Computed values

Compound; Symmetry; System; Method; Remark; Calculated smallest direct gap [eV]; experimental value
InAl4As4Sb; I-4m2, No. 119; on the lattice of GaAl4As4Sb; HSE06 hybrid DFT; -; 1.731; -
CsRbLi4AsP; Pmm2, No. 25; -; HSE06 hybrid DFT; -; 1.344; -
MgCd3S4; R3m; -; r2SCAN+D3(BJ); -; 1.932; -
Ca3Zn3S4Te2; P3m1, No. 156; -; TASK; -; 1.391; -
hexagonal CdTe; -; +1.5% biaxial strain in the (11-20) plane; PBEsol0; -; 1.733; CdTe (wurtzite, P63mc): band gap = 1.53 eV (nanostructure, micro-photoluminescence)
ZrMnCoGe; F-43m; -; DFT-LDA; doubtful: the gap is so narrow that the bands may be crossed or inverted; 0.080; -
SnGe3Si6; R3m; -; r2SCAN0; -; 1.690; -
TiRu2CN2; Cm, No. 8; -; HSE06 hybrid DFT; doubtful: it relaxed to a cell whose proportions differ from the given one's by over 8%; 0.415; -